First-principles data

Q: What does r²SCAN+rVV10 give for triclinic RbGe2SbCl8 [#2]?
A: The cell volume per atom is 28.5 Å3/atom.

Q: What does r2SCAN meta-GGA give for tetragonal Hf4AuZn [#123]?
A: The cell volume per atom is 19.9 Å3/atom.

Task: estimate the r2SCAN meta-GGA result for tetragonal VMoNi14 [#123].
Answer: cell volume per atom 10.9 Å3/atom

Q: What does r2SCAN meta-GGA give for Au12Zn3In [P4/mmm]?
A: The cell volume per atom is 17.1 Å3/atom.

Task: estimate the r²SCAN+rVV10 result for orthorhombic Ba2InSnTe5 [#36].
Answer: cell volume per atom 36.1 Å3/atom

Task: estimate the r2SCAN meta-GGA result for orthorhombic RbNaCuF6 [#46].
Answer: cell volume per atom 14.8 Å3/atom

Task: estimate the r2SCAN meta-GGA result for tetragonal Li2LaNpF8 [#82].
Answer: cell volume per atom 13.6 Å3/atom

Task: estimate the r²SCAN+rVV10 result for trigonal Rb2IrN2 [#164].
Answer: cell volume per atom 24.2 Å3/atom

Q: What does r2SCAN meta-GGA give for orthorhombic Mg2NbIr3 [#65]?
A: The cell volume per atom is 15.3 Å3/atom.

Q: What does r2SCAN meta-GGA give for hexagonal Hf2Ni3Si [#194]?
A: The cell volume per atom is 13.7 Å3/atom.

Q: What does r2SCAN meta-GGA give for BiAlTeO6 [P-31c]?
A: The cell volume per atom is 12.4 Å3/atom.

Q: What does r²SCAN+rVV10 give for monoclinic La4PNTe2 [#10]?
A: The cell volume per atom is 27.9 Å3/atom.

Task: estimate the r²SCAN+rVV10 result for Na2UTiTe4 [P2/m].
Answer: cell volume per atom 29.6 Å3/atom

Task: estimate the r2SCAN meta-GGA result for monoclinic NaEuP4O12 [#14].
Answer: cell volume per atom 12.9 Å3/atom

Q: What does r2SCAN meta-GGA give for orthorhombic Hf4AuZn3 [#25]?
A: The cell volume per atom is 18.5 Å3/atom.

Task: estimate the r2SCAN meta-GGA result for orthorhombic ZrMoGa [#74].
Answer: cell volume per atom 17.6 Å3/atom

Q: What does r2SCAN meta-GGA give for monoclinic Tb(SO4)(OH) [#14]?
A: The cell volume per atom is 11.1 Å3/atom.
In experiments on it, the volume is 11.14 Å³/atom (100 K, diffraction).

Task: estimate the r2SCAN meta-GGA result for orthorhombic La2Ga2Sn [#63].
Answer: cell volume per atom 27.1 Å3/atom

Task: estimate the r²SCAN+U+rVV10 result for triclinic Tl2NiAs2O6 [#2].
Answer: cell volume per atom 16.6 Å3/atom

Task: estimate the r²SCAN+rVV10 result for tetragonal Sr2CaAsN [#123].
Answer: cell volume per atom 24.4 Å3/atom

Q: What does r2SCAN meta-GGA give for Ca2Ni2Al3 [C2/m]?
A: The cell volume per atom is 18.7 Å3/atom.

Q: What does r2SCAN meta-GGA give for trigonal BiInRuO6 [#163]?
A: The cell volume per atom is 12.8 Å3/atom.

Task: estimate the r2SCAN meta-GGA result for cubic Mn3AuN [#221].
Answer: cell volume per atom 13.0 Å3/atom

Q: What does r2SCAN meta-GGA give for monoclinic Cs2K2IrO6 [#12]?
A: The cell volume per atom is 20.4 Å3/atom.